Calculated properties

Crystal; Symmetry; System; Functional; Remark; Result; measured
As4 In2 Mg1 Sn1; I-42m, #121; at 2 GPa; PBE0+SOC; -; theoretical direct band gap 1.533 eV; -
F6 Ga1 K1 Sn1; P312, #149; -; HSE06; -; "theoretical direct band gap 5.275 eV; directionally averaged hole effective mass (harmonic mean) 1.137 mₑ"; -
Ba3Ca2SnS6; C2; -; HSE06; -; theoretical direct band gap 2.843 eV; -
In1 N1; -; -; HLE16; -; theoretical direct band gap 0.617 eV; band gap 0.7 eV (photoluminescence)
ordered Sc₀.₅Al₀.₅N; P-4m2, #115; at 4 GPa; HSE06; -; theoretical direct band gap 4.208 eV; -
S1 Te1 W1; R3m, #160; at 1.5 GPa; RS-DDH; -; theoretical direct band gap 1.893 eV; -
tetragonal H₄NBr; -; +0.75% uniaxial strain along [100]; mTASK; -; theoretical direct band gap 8.288 eV; -
Cu2 O2 Sc1 Se2 Y1; P4mm, #99; -; PBEsol; -; theoretical direct band gap 1.245 eV; -
ordered BaCaSi₀.₅Ge₀.₅Se₄; Pm, #6; on the lattice of Ba2Ca2SiGeS8; DD-RSH-CAM; -; theoretical direct band gap 3.180 eV; -
Al3 As4 Ga1 In2 P2; Cm, #8; at 2 GPa; evGW@r2SCAN; -; theoretical direct band gap 1.686 eV; -
ordered Cs₀.₅Na₀.₅MgP; P4mm, #99; -; CAM-B3LYP; -; theoretical direct band gap 4.575 eV; -
antiperovskite Mg3NAs; Pm-3m; at 10 GPa; MS-B86bl; -; theoretical direct band gap 1.771 eV; -
Ga1 Ir1 Mg1 Ti1; F-43m, #216; -; PBEsol; -; theoretical direct band gap 1.180 eV; -
Ag1 Ca1 Se4 Sr1 Y1; P2/m, #10; +1.6% biaxial strain in the (001) plane; HSE06; -; theoretical direct band gap 2.312 eV; -
F6 Pb1 Pd1; R-3, #148; -; HSE06; doubtful: it relaxed to a cell whose proportions differ from the given one's by over 8%; theoretical direct band gap 3.533 eV; -
Na1 O2 Rb5 Te1; P4/mmm, #123; -; WC; -; theoretical direct band gap 0.691 eV; -